Formula	Symmetry	Method	Result	lab value
TiW3	P4/mmm, no. 123	r²SCAN	resistivity ρa at T = 300 K 9.4 μΩ·cm; resistivity ρc at T = 300 K 9.8 μΩ·cm	-
SrYSn6	P4/mmm	PBEsol + SOC	resistivity ρa at T = 300 K 26 μΩ·cm; resistivity ρc at T = 300 K 25 μΩ·cm	-
ordered Hf0.2Zr0.8C	I4/mmm, no. 139	PBEsol + SOC	resistivity ρa at T = 300 K 18 μΩ·cm; resistivity ρc at T = 300 K 17 μΩ·cm	-
Zr6ON	R-3, no. 148	r²SCAN	resistivity ρa at T = 300 K 74 μΩ·cm; resistivity ρc at T = 300 K 49 μΩ·cm	-
La8GeAs3Se4	R-3m, no. 166	r²SCAN	resistivity ρa at T = 300 K 22 μΩ·cm; resistivity ρc at T = 300 K 23 μΩ·cm	-
Hf2Se	P63/mmc, no. 194	r²SCAN	resistivity ρa at T = 300 K 50 μΩ·cm; resistivity ρc at T = 300 K 130 μΩ·cm	-
orthorhombic CaNbO3	-	r²SCAN	resistivity ρa at T = 300 K 20 μΩ·cm; electrical resistivity along the b axis at 300 K 24 μΩ·cm; resistivity ρc at T = 300 K 25 μΩ·cm	-
TbGa3	P63/mmc	r²SCAN	resistivity ρa at T = 300 K 31 μΩ·cm; resistivity ρc at T = 300 K 11 μΩ·cm	-
ordered Zr3In0.25Al0.75	P4/mmm, no. 123	r²SCAN	resistivity ρa at T = 300 K 43 μΩ·cm; resistivity ρc at T = 300 K 48 μΩ·cm	-
Zr10Ge7	P-31m, no. 162	r²SCAN	resistivity ρa at T = 300 K 120 μΩ·cm; resistivity ρc at T = 300 K 34 μΩ·cm	-
epsilon-Ag3Sn	-	r²SCAN	resistivity ρa at T = 300 K 8.1 μΩ·cm; electrical resistivity along the b axis at 300 K 10 μΩ·cm; resistivity ρc at T = 300 K 11 μΩ·cm	resistivity = 12.5 μΩ cm (Cu3Ti type (oP8))
Ni5Pt3	P4/mmm, no. 123	GGA-PBEsol	resistivity ρa at T = 300 K 3.9 μΩ·cm; resistivity ρc at T = 300 K 5.3 μΩ·cm	-
PrRuGe	P4/nmm, no. 129	r²SCAN	resistivity ρa at T = 300 K 67 μΩ·cm; resistivity ρc at T = 300 K 52 μΩ·cm	-
LaMg6Zn6	Immm, no. 71	r²SCAN	resistivity ρa at T = 300 K 8.0 μΩ·cm; electrical resistivity along the b axis at 300 K 15 μΩ·cm; resistivity ρc at T = 300 K 20 μΩ·cm	-
BaZnIn2Sn	I4mm	PBEsol + SOC	resistivity ρa at T = 300 K 25 μΩ·cm; resistivity ρc at T = 300 K 56 μΩ·cm	-
BaIn2	Imma	r²SCAN	resistivity ρa at T = 300 K 30 μΩ·cm; electrical resistivity along the b axis at 300 K 70 μΩ·cm; resistivity ρc at T = 300 K 52 μΩ·cm	-
TbPdSn	Pnma	r²SCAN	resistivity ρa at T = 300 K 50 μΩ·cm; electrical resistivity along the b axis at 300 K 31 μΩ·cm; resistivity ρc at T = 300 K 46 μΩ·cm	-
BaCu2Ga	R-3m, no. 166	r²SCAN	resistivity ρa at T = 300 K 16 μΩ·cm; resistivity ρc at T = 300 K 140 μΩ·cm	-
Cu6ZnGe	P-6m2	r²SCAN	resistivity ρa at T = 300 K 8.4 μΩ·cm; resistivity ρc at T = 300 K 5.3 μΩ·cm	-
NiCuAuZn	Pmmm, no. 47	PBEsol + SOC	resistivity ρa at T = 300 K 4.6 μΩ·cm; electrical resistivity along the b axis at 300 K 5.5 μΩ·cm; resistivity ρc at T = 300 K 11 μΩ·cm	-
Sc3As2S	Immm, no. 71	r²SCAN	resistivity ρa at T = 300 K 17 μΩ·cm; electrical resistivity along the b axis at 300 K 16 μΩ·cm; resistivity ρc at T = 300 K 17 μΩ·cm	-
MnPt3	I4/mmm, no. 139	GGA-PBEsol	resistivity ρa at T = 300 K 16 μΩ·cm; resistivity ρc at T = 300 K 140 μΩ·cm	-
NiB	Cmcm	r²SCAN	resistivity ρa at T = 300 K 12 μΩ·cm; electrical resistivity along the b axis at 300 K 9.5 μΩ·cm; resistivity ρc at T = 300 K 8.3 μΩ·cm	resistivity = 50 μΩ cm (295 K), resistivity = 50 μΩ cm (298 K)
Er2Mg2Ru	I4/mmm, no. 139	r²SCAN	resistivity ρa at T = 300 K 13 μΩ·cm; resistivity ρc at T = 300 K 9.2 μΩ·cm	-
CaBi	P63/mmc, no. 194	PBEsol + SOC	resistivity ρa at T = 300 K 120 μΩ·cm; resistivity ρc at T = 300 K 6.7 μΩ·cm	-
Ti2Nb3Ru	P63/mmc, no. 194	r²SCAN	resistivity ρa at T = 300 K 39 μΩ·cm; resistivity ρc at T = 300 K 76 μΩ·cm	-
Y3Au2	P4/mbm	PBEsol + SOC	resistivity ρa at T = 300 K 350 μΩ·cm; resistivity ρc at T = 300 K 140 μΩ·cm	-
CaCoIrSi2	I-4m2	PBEsol + SOC	resistivity ρa at T = 300 K 16 μΩ·cm; resistivity ρc at T = 300 K 9.5 μΩ·cm	-
famatinite Cu3SbS4	I-42m	PBEsol + SOC	resistivity ρa at T = 300 K 72 μΩ·cm; resistivity ρc at T = 300 K 110 μΩ·cm	-
Re3N	P-6m2	PBEsol + SOC	resistivity ρa at T = 300 K 17 μΩ·cm; resistivity ρc at T = 300 K 11 μΩ·cm	-
La5PtSe4	I4/mmm	PBEsol + SOC	resistivity ρa at T = 300 K 39 μΩ·cm; resistivity ρc at T = 300 K 76 μΩ·cm	-
ordered TiSb0.5P0.5	P63/mmc, no. 194	r²SCAN	resistivity ρa at T = 300 K 34 μΩ·cm; resistivity ρc at T = 300 K 27 μΩ·cm	-